Task: estimate the PET-MAD-S 1.6 (machine-learned potential) result for Au₃Cu [No. 166].
Answer: average volume per atom 16.4 A^3/atom
When Au3Cu (Pm-3m) is measured, the volume is 15.58 Å³/atom (diffraction).

Task: estimate the HSE06 result for a (100)-oriented surface of CoS₄Ti₂ [No. 12] (11.0 Å film).
Answer: mean density of states in a window of roughly ±0.2 eV centred on E_F 0.210 states/eV per atom, spin polarisation near the Fermi level 40.03 % and maximum atom-resolved spin moment 1.436 μB

Q: What does r²SCAN+SOC give for molybdenum on the hafnium site (Mo_{Hf}) in ordered Hf₀.₅Zr₁.₅N [No. 65] (1 in 4)?
A: The mean density of states in a window of roughly ±0.4 eV centred on E_F is 0.430 states/eV per atom.

Q: What does PET-OMAD-S (machine-learned potential) give for a neutral antimony monovacancy (V_{Sb}) (site 2 of 2) in Au₄In₃Sb₂Sn₃ [No. 8] (36-atom cell, from the pure elements)?
A: The ΔE_f is 0.15 eV.

Q: What does HSE06 give for In substituting for Mo (site 2 of 2) in ZrWMo2S8 [P3m1] (1 in 8) (remark: doubtful: it includes the strain energy of another functional's geometry)?
A: The energy of substitution is 5.31 eV.

Q: What does PBEsol give for BrI₃K₂Te [No. 42]?
A: The average electron effective mass is 0.43 m_0.

Q: What does PBEsol give for InNb₂Rh₂Sb [No. 122] (remark: doubtful: the gap is so narrow that the bands may be inverted)?
A: The directional harmonic mean hole mass ⟨1/m_h*⟩⁻¹ is 0.251 m_0.

Task: estimate the HSE12 result for a (010)-oriented surface of La₃Ni₄Si₂ [No. 12] (8.0 Å film).
Answer: vacuum work function 3.47 eV

Q: What does r²SCAN+SOC give for a (101̄0)-oriented surface of Al₃La₃Si₂Zn [No. 189] (12.5 Å film) (remark: doubtful: it includes the strain energy of another functional's geometry)?
A: The surface formation energy is 1.00 J m⁻².

Task: estimate the SevenNet-l3i5 (machine-learned potential) result for ordered Pt₂Ge₀.₂Si₀.₈ [No. 12].
Answer: formation energy from the elements -0.66 eV/atom

Task: estimate the r²SCAN result for Ge₆Nb₂W [No. 21].
Answer: mean density of states in a window of roughly ±0.4 eV centred on E_F 0.321 states/eV per atom, Hill shear modulus 121.8 GPa, Hill-averaged Young's modulus 293.2 GPa, ν_H 0.204, polycrystalline P-wave velocity 5.897 km s⁻¹ and polycrystalline shear wave velocity 3.597 km s⁻¹

Q: What does HSE06 give for CLi₂O₃ [No. 194]?
A: The formation energy from the elements is -1.81 eV/atom.
Experiment gives CLi2O3 (C2/c) a formation enthalpy of -1200 kJ/mol (thermochemical compilation).

Q: What does HSE12s give for a neutral bismuth monovacancy (V_{Bi}) (site 2 of 2) in Ba₈Bi₅Se [No. 82] (28-atom cell)?
A: The mean density of states in a window of roughly ±0.4 eV centred on E_F is 0.102 states/eV per atom.

Task: estimate the r²SCAN result for nitrogen on the oxygen site (N_{O}) (next to 2 Al and 1 As) in AlAsO₄ [No. 65] (1 in 32).
Answer: energy of substitution 4.82 eV

Q: What does PBEsol give for neutral interstitial fluorine (Fᵢ) in CrF₆Mg [No. 149] (24-atom cell)?
A: The mean density of states in a window of roughly ±0.4 eV centred on E_F is 0.459 states/eV per atom, the spin polarisation near the Fermi level is 99.91 %, the cell spin magnetic moment is 5 μB and the maximum atom-resolved spin moment is 1.504 μB.

Task: estimate the r²SCAN result for a (010)-oriented surface of In₅La₆Zn [No. 65] (16.4 Å film) (remark: doubtful: it includes the strain energy of another functional's geometry).
Answer: surface formation energy 0.75 J m⁻²

Q: What does MS-PBEl give for yttrium on the hafnium site (Y_{Hf}) (site 2 of 3) in Al₂C₂Hf₃Ta [No. 156] (1 in 12) (remark: doubtful: it includes the strain energy of another functional's geometry)?
A: The energy of substitution is 1.42 eV.

Task: estimate the r²SCAN+SOC result for a (100)-oriented surface of B₂La₃N₄ [No. 71] (7.2 Å film).
Answer: surface formation energy 1.39 J m⁻²

Q: What does BEEF-vdW give for the (001) surface of Mo3Ge2Si4 [I4/mmm] (11.9 Å film) (remark: doubtful: it includes the strain energy of another functional's geometry)?
A: The surface formation energy is 2.48 J m⁻².

Task: estimate the PBEsol result for As₇NPt₄ [No. 146].
Answer: average volume per atom 16.9 A^3/atom

Q: What does HSE06 give for RuAg2SOF4 [Cm] (remark: doubtful: it includes the strain energy of another functional's geometry)?
A: The formation energy from the elements is -0.96 eV/atom.

Q: What does PBEsol give for BiGeNaTe₃ [No. 8]?
A: The average volume per atom is 29.9 A^3/atom.

Task: estimate the HSE06 result for Mg₂PdSr [No. 63].
Answer: mean density of states in a window of roughly ±0.4 eV centred on E_F 0.468 states/eV per atom

Q: What does SevenNet-0 (machine-learned potential) give for La₂O₅Te₂Zr₂ [No. 139]?
A: The single-crystal elastic constant C44 is 22.75 GPa, the ν_H is 0.306, the polycrystalline P-wave velocity is 4.473 km s⁻¹, the polycrystalline shear wave velocity is 2.364 km s⁻¹ and the Debye characteristic temperature from elastic data is 286.6 K.